Formula  Symmetry  Case  experiment  Theory  Mean atomic volume [Å^3/atom]
intermetallic Ti2FeCo2  Immm  uniaxially strained by +1% along [001]  -  EAM (force field)  14.2
intermetallic BaAl4  I4/mmm  under biaxial strain of -1.5% in the (001) plane  -  PET-OMAD-S (machine-learned potential)  22.5
intermetallic Mg7Tl  P-6m2  -  -  LAK  22.8
intermetallic Hf2Ti2IrCu  P4/mmm  under biaxial strain of -2.4% in the (001) plane  -  DFT-PBEsol  16.3
C6H4Br2S  P21/c  -  volume 14.62 Å³/atom (173 K, diffraction)  rVV10  14.0
intermetallic TiTa2Mo  Fm-3m  -  -  rMS-RPBEl  16.9
Pb4SnSe5  R-3m  -  -  PET-OMAD-S (machine-learned potential)  28.0
intermetallic TaNbIr6  P-6m2  under biaxial strain of +4.5% in the (0001) plane  -  DFT-PBEsol  15.6
indium aluminum antimonide (In7AlSb8)  Amm2  uniaxially strained by -2% along [010]  -  DFT-PBEsol  33.7
intermetallic Ba3Zn2Sn2Pb2  Cm  -  -  DFT-PBEsol  32.4
Cu4GeTe5  R-3m  -  -  DFT-PBEsol  20.6
BeCd3S2Se2  R3m  -  -  DFT-PBEsol  23.7
Zr8SiC3  R-3m  at 4 GPa  -  DFT-r2SCAN  18.3
GaIn3N2Sb2  Pm  -  -  DFT-r2SCAN  21.3
nickel lead hydride (NiPbH6)  R-3m  under biaxial strain of -2.4% in the (10-10) plane  -  DFT-PBEsol  8.4
SnSiS2Se2  C2/m  -  -  rev-vdW-DF2  22.8